DFT results

## WC-type molybdenum phosphide, (0001) plane strained biaxially by -2%
PET-MAD-S 1.6 (machine-learned potential) results
atomic volume: 14.0 Å3/atom
observed: unstrained MoP (P-6m2): volume 14.35 Å³/atom (diffraction)

## cubic ZrNb2 (space group Fd-3m, no. 227)
PET-OMat-S (machine-learned potential) results
Hill-averaged shear modulus G_H: 20.25 GPa
polycrystalline Young's modulus (Hill): 57.79 GPa
c11: 152.8 GPa
c12: 120.5 GPa
c44: 23.58 GPa
isotropic Poisson ratio (VRH): 0.427

## rhombohedral ordered Sn0.75Si0.25O2 (space group R-3, no. 148), ε_[11-20] = +1%, uniaxial
DFT-PBE results
electron effective mass m*: 0.15 m₀

## rhombohedral NaTaN2 (space group R-3m, no. 166), (0001) plane strained biaxially by +3%
DFT-PBEsol results
E_strain: 30.48 meV atom⁻¹
⟨σ_∥⟩ (tension positive): 13.21 GPa

## trigonal ordered Ga0.75Al0.25P (space group P3m1, no. 156), ε_[0001] = -2%, uniaxial
DFT-PBEsol results
remark: without LO-TO splitting
maximum zone-center phonon frequency (no LO-TO splitting): 455 cm-1

## hexagonal ordered NiS0.5Se0.5 (space group P-6m2, no. 187), under an applied pressure of 3 GPa
PBE+SOC results
density of electronic states g(E) within roughly 0.2 eV on either side of the Fermi level: 0.608 states/eV per atom
mean carrier speed at the Fermi energy: 3.804 10⁵ m/s

## orthorhombic DyCrB2 (space group Imma, no. 74)
DFT-PBE results
atomic volume: 13.3 Å3/atom

## orthorhombic ordered FeGe1.5Si0.5 (space group Fmm2, no. 42)
DFT-PBEsol results
net magnetization: 0.00 Bohr magnetons per atom

## orthorhombic WTi3Si4 (space group Pmm2, no. 25), (010) plane strained biaxially by -1%
DFT-PBEsol results
density of electronic states g(E) within roughly 0.2 eV on either side of the Fermi level: 0.467 states/eV per atom
E_strain: 2.264 meV atom⁻¹
⟨σ_∥⟩ (tension positive): -2.612 GPa

## hexagonal Ni4MgSi (space group P-6m2, no. 187), under an applied pressure of 10 GPa
rSCAN results
density of electronic states g(E) within roughly 0.2 eV on either side of the Fermi level: 0.557 states/eV per atom

## monoclinic ordered Hf0.5Ti0.5NbN2 (space group P2/m, no. 10), ε_[001] = +1%, uniaxial
LAK results
atomic volume: 11.0 Å3/atom

## orthorhombic GaAlAsBi (space group Pmm2, no. 25), ε_[001] = -1%, uniaxial
DFT-PBE results
distance from arsenic to the furthest atom in its first coordination sphere: 2.562 Å
avg. transverse strain ε_T: 0.314 %